When BaAu3GaS4 (space group P212121) is calculated with PET-MAD, harmonic, on a structure that the potential relaxed and DFT didn't, the MLIP-predicted lowest ω_opt(Γ) (< 0 if imaginary) is 15 cm-1, the ML-potential frequency of the top Gamma-point phonon excluding the LO shift is 384 cm-1, the phonon ω_min over cell-doubling q (ML potential, < 0 if imaginary) is 10 cm-1, the largest imaginary phonon frequency from a machine-learning potential (given as negative, 0 if none) is 0 cm-1, the upper limit of the phonon spectrum predicted by an ML potential is 384 cm-1 and the first moment of the normalised phonon DOS from a machine-learned potential is 172 cm-1. When BaLa3Y2ScHfO12 (space group P1) is calculated with HSE06, the calculated direct gap E_g^dir is 5.99 eV and the bandgap calculated with spin–orbit coupling (SOC) is 5.93 eV. We ran r²SCAN on MnZrNbN2 (space group P4/nmm) and found that its bulk modulus is 217 GPa. When YV6W (space group P4/nmm) is calculated with r²SCAN, the calculated E_g is 0.00 eV. When Ti2V10Ga3Sb (space group Pmmm) is calculated with r²SCAN, the highest magnetic moment on any atom is 1.43 μB, the magnetization is 0.00 T and the spin polarization ratio at the Fermi energy (absolute value) is 0.00 %. When SnSiO4 (space group P-421m) is calculated with r2SCAN+rVV10, the E_form is -2.34 eV per atom. When La4Ni3O8 (space group I4/mmm) is calculated with r2SCAN+U, the total magnetic moment per atom is 0.00 μB per atom. We ran r²SCAN on FeN2 (space group Pa-3) and found that its E_form is 0.27 eV per atom. When MnCoB (space group Pnma) is calculated with r²SCAN, the bulk modulus is 201 GPa. When CuIr2O5 (space group Cmmm) is calculated with r²SCAN, the mean atomic volume is 11.5 Å³ per atom. We ran r²SCAN on MnPdGe (space group P-62m) and found that its mean atomic volume is 15.4 Å³ per atom. When MnPdGe (P-62m) is measured, the volume is 15.17 Å³/atom (diffraction). We ran r2SCAN+rVV10 on CoNi2Zn2P2S2 (space group R-3m) and found that its E_form is -0.46 eV per atom. We ran r2SCAN+rVV10 on KTl8SbTe6 (space group I4/m) and found that its E_form is -0.42 eV per atom. We ran HSE06 on SiO2 (space group Ibam) and found that its calculated E_g is 7.62 eV. Experiment gives SiO2 (amorphous) a band gap of 9.1 eV. When In3N (space group Cmc21) is calculated with r²SCAN, the total magnetic moment per atom is 0.00 μB per atom. We ran r2SCAN+rVV10 on GaNbMoO7 (space group P-3) and found that its total magnetic moment per atom is 0.00 μB per atom.